{"formula": "rock-salt InP", "sg": "Fm-3m", "measured": "InP (F-43m): formation enthalpy = -88.7 kJ/mol, or -0.46 eV/atom (298 K)", "xc": "MACE-MPA-0 (machine-learned potential)", "E_f [eV per atom]": 0.00}
{"formula": "trigonal TaNb₅", "sg": "P3̄m1, trigonal", "xc": "LDA", "electronic density of states near the Fermi level (within about 0.4 eV) [states/eV per atom]": 1.422}
{"formula": "monoclinic Rh₂PtTi₂Al₂", "sg": "P2₁/m, monoclinic", "case": "superlattice period 2 + 2", "xc": "HISS+SOC", "calculated energy band gap [eV]": 0.38}
{"formula": "orthorhombic ordered Mo₀.₅W₀.₅Cr₅", "sg": "Pmmm, orthorhombic", "case": "superlattice period 1 + 1", "xc": "r2SCAN", "theoretical density [g/cm^3]": 9.162, "mean nearest-neighbour distance [angstrom]": 2.444, "cell parameter a [angstrom]": 2.894, "b-axis length [angstrom]": 4.097, "cell parameter along the c axis [angstrom]": 12.22, "average distance from Mo to its 8 nearest neighbors [angstrom]": 2.531}
{"formula": "CaTlSCl", "case": "two-dimensional crystal, parallel bilayer, Tl-on-Ca stacking", "xc": "LDA", "calculated energy band gap [eV]": 0.98}
{"formula": "rhombohedral TaWRu₄In₂", "sg": "R3̄m, rhombohedral", "case": "superlattice period 1 + 1", "xc": "HSE06", "electronic density of states near the Fermi level (within about 0.4 eV) [states/eV per atom]": 0.700}
{"formula": "Fe3CuBi4Te4", "sg": "Pm", "xc": "PBEsol", "remark": "not the ground state", "volume [Å³/atom]": 29.2}
{"formula": "Co2NiPtCu6", "sg": "Pm", "xc": "PBEsol+DMFT", "long-time d-shell moment in the paramagnet (maximum over sites) [μB]": 1.076, "maximum short-time (τ = 0) d-shell moment [μB]": 1.686, "effective mass enhancement": 2.674}
{"formula": "trigonal Sr₂MgH₆", "sg": "P3̄m1, trigonal", "xc": "LDA", "volume [Å³/atom]": 11.3}
{"formula": "C15 ScAl₂", "xc": "rSCAN", "electronic density of states near the Fermi level (within about 0.4 eV) [states/eV per atom]": 0.520}
{"formula": "orthorhombic V₄MoWMnFe", "sg": "Pmm2, orthorhombic", "case": "superlattice period 1 + 1", "xc": "r2SCAN", "remark": "doubtful: the cells may be in different spin or electronic states, so their differences needn't come from the stated change", "volume [Å³/atom]": 13.0}
{"formula": "trigonal Cu₂Al₃", "sg": "P3̄m1, trigonal", "xc": "PBEsol", "E_f [eV per atom]": -0.17}
{"formula": "trigonal Ba₂Sr₂Pt₂AuZn", "sg": "P3m1, trigonal", "case": "superlattice period 4 + 4", "xc": "PET-OMat-S (machine-learned potential)", "volume [Å³/atom]": 37.2}
{"formula": "clausthalite (PbSe)", "measured": "volume = 28.67 Å³/atom (298 K, diffraction)", "xc": "HISS", "volume [Å³/atom]": 29.1}
{"formula": "monoclinic TaMoV₂C₂", "sg": "Pm, monoclinic", "xc": "OFR2", "remark": "doubtful: it includes the strain energy of another functional's geometry", "E_f [eV per atom]": -0.50}
{"formula": "Sc4Mn4Si3Ge", "sg": "Pm", "xc": "r2SCAN", "average distance from Mn to its 4 nearest neighbors [angstrom]": 2.549}
{"formula": "tetragonal Sr₂Mg₂BiSb", "sg": "P4/nmm, tetragonal", "case": "superlattice period 2 + 2", "xc": "r2SCAN", "theoretical density [g/cm^3]": 5.032, "mean nearest-neighbour distance [angstrom]": 3.215, "cell parameter a [angstrom]": 4.650, "cell parameter along the c axis [angstrom]": 16.93, "average distance from Sb to its 9 nearest neighbors [angstrom]": 3.271, "average distance from Bi to its 9 nearest neighbors [angstrom]": 3.300}
{"formula": "tetragonal ordered Si₀.₅Ge₀.₅O₂", "sg": "I4̄, tetragonal", "case": "superlattice period 1 + 1", "xc": "rigid-ion Morse (force field)", "remark": "doubtful", "volume [Å³/atom]": 18.9}
{"formula": "tetragonal YZn₂Al₂", "sg": "P4/nmm, tetragonal", "xc": "r2SCAN", "electronic density of states near the Fermi level (within about 0.4 eV) [states/eV per atom]": 0.249}
{"formula": "cubic BaTaO₃", "sg": "Pm3̄m, cubic", "xc": "HSE06", "calculated energy band gap [eV]": 0.00}
{"formula": "Ca2Co2SnSi", "sg": "P4mm", "case": "1 + 1 superlattice", "xc": "PBEsol", "theoretical density [g/cm^3]": 4.912, "mean nearest-neighbour distance [angstrom]": 2.556, "cell parameter a [angstrom]": 4.100, "cell parameter along the c axis [angstrom]": 6.936, "average distance from Si to its 4 nearest neighbors [angstrom]": 2.284, "average distance from Sn to its 4 nearest neighbors [angstrom]": 2.541}
{"formula": "monoclinic ordered InSe₀.₅S₀.₅", "sg": "P2/m, monoclinic", "case": "superlattice period 1 + 1", "xc": "SevenNet-l3i5 (machine-learned potential)", "remark": "doubtful: it relaxed to a cell whose proportions differ from the given one's by over 8%", "volume [Å³/atom]": 28.4}
{"formula": "tetragonal ZnIn₂GeAs₂P₂", "sg": "P4̄2₁m, tetragonal", "case": "superlattice period 2 + 2", "xc": "HSE06", "volume [Å³/atom]": 24.1}
{"formula": "orthorhombic Ni₂SnSb", "sg": "Amm2, orthorhombic", "xc": "r2SCAN", "E_f [eV per atom]": -0.10}
{"formula": "tetragonal FeCo₂Ni₂", "sg": "P4/m, tetragonal", "case": "superlattice period 1 + 1", "xc": "MACE-MPA-0 (machine-learned potential)", "E_f [eV per atom]": -0.01}
{"formula": "monoclinic BaLiAgGa", "sg": "P2₁/m, monoclinic", "case": "superlattice period 2 + 2", "xc": "SevenNet-l3i5 (machine-learned potential)", "bulk modulus B [GPa]": 35}
{"formula": "Ti3Nb3Si2", "sg": "Pmm2", "case": "1 + 1 superlattice", "xc": "MS-PBEl", "R at 589 nm [%]": 57.04, "refractive index at a wavelength of 589 nm": 3.604, "extinction coefficient k at 589 nm": 3.515, "refractive index at a wavelength of 193 nm": 1.683, "extinction coefficient k at 193 nm": 2.357}
{"formula": "rhombohedral Ta₂Co₃Ru", "sg": "R3̄m, rhombohedral", "xc": "mBEEF", "electronic density of states near the Fermi level (within about 0.4 eV) [states/eV per atom]": 0.894, "spin polarization near the Fermi level [%]": -1.79, "largest atomic spin magnetic moment [μB]": 1.424}
{"formula": "InGaSSe₂", "case": "two-dimensional crystal", "xc": "HSE06+D3(BJ)", "remark": "doubtful", "valence band maximum below the vacuum level [eV]": 5.17}
{"formula": "orthorhombic ordered TiPdSi₀.₅Ge₀.₅", "sg": "Pmn2₁, orthorhombic", "xc": "HSE06", "volume [Å³/atom]": 15.0}
{"formula": "rhombohedral ordered CuSi₀.₅Ge₀.₅AsS", "sg": "R3m, rhombohedral", "case": "superlattice period 1 + 1", "xc": "SCAN+rVV10", "remark": "doubtful: it includes the strain energy of another functional's geometry", "E_f [eV per atom]": -0.31}
{"formula": "tetragonal NiCu₃", "sg": "I4/mmm, tetragonal", "xc": "LAK", "remark": "doubtful: it includes the strain energy of another functional's geometry", "E_f [eV per atom]": 0.07}